Calculated properties

Experimentally, BiO(IO3) (Pca21) has a = 5.658, b = 11.039, c = 5.748 Å (296 K, diffraction, on the paper's own axes).
Q: What does LAK give for BiO(IO3) (Pca21)?
A: The lattice parameter a is 5.771 angstrom, the cell parameter along the b axis is 11.234 angstrom and the c-axis length is 5.850 angstrom.